DFT results

[GFN1-xTB (tight binding)] ZrSSe, isolated sheet, biaxially strained in plane by +3%: mh* (harmonic average over directions) = 0.557 mₑ, strain-induced change in total energy = 14.70 meV per atom, average in-plane stress (tensile positive) = 1.752 N/m
[r2SCAN meta-GGA] gallium phosphide (GaP): bulk elastic modulus = 90 GPa; vs experiment: bulk modulus = 89.3 GPa
[r2SCAN meta-GGA] MoAg (Cmmm, no. 65): density of states within about 0.2 eV of the Fermi energy = 0.650 states/eV per atom, mean magnitude of the group velocity on the Fermi surface = 5.820 10⁵ m/s
[GFN1-xTB (tight binding)] InGaAlAs3 (P3m1, no. 156): bulk elastic modulus = 60 GPa
[r2SCAN meta-GGA] FeCl2 (C2/m), +1.5% uniaxial strain along [010] (remark: not the ground state): net magnetization = 0.00 μB/atom; vs experiment: unstrained FeCl2 (R-3m): saturation moment per atom = 1.467 μB (single crystal, in a saturating field, 4.2 K, saturation magnetisation above the metamagnetic transition)
[MACE-MPA-0 (machine-learned potential)] c-zirconia: volume per atom = 11.4 Å^3/atom; vs experiment: volume = 11.34 Å³/atom (diffraction)
[r2SCAN meta-GGA] rock-salt tantalum carbide: formation energy from the elements = -0.74 eV atom⁻¹; vs experiment: formation enthalpy = -140 kJ/mol (fcc metal sublattice, 298 K)
[AM05] LiZn (R-3m, no. 166), P = 3 GPa: volume per atom = 13.1 Å^3/atom; vs experiment: LiZn (Fd-3m) at ambient pressure: volume = 15.14 Å³/atom (diffraction)
[r2SCAN+D3(BJ)] tellurium (Te) (P4/mmm, no. 123): density of states within about 0.4 eV of the Fermi energy = 0.555 states/eV per atom
[r2SCAN meta-GGA] NiAs-type IrSn: density of states within about 0.2 eV of the Fermi energy = 0.377 states/eV per atom, mean magnitude of the group velocity on the Fermi surface = 8.133 10⁵ m/s
[PET-OMAD-S (machine-learned potential)] A15 V3Al: volume per atom = 13.4 Å^3/atom
[mBJ] GeWO5 (Pm) (remark: doubtful): mh* (harmonic average over directions) = 4.118 mₑ